Benchmark for C3H7BaN3O3S3 (P21/c)

### Volume
| source | value | notes |
|---|---|---|
| r2SCAN+rVV10 | 12.23 Å³/atom | calculated |
| lab | 12.47 Å³/atom | 173 K, diffraction |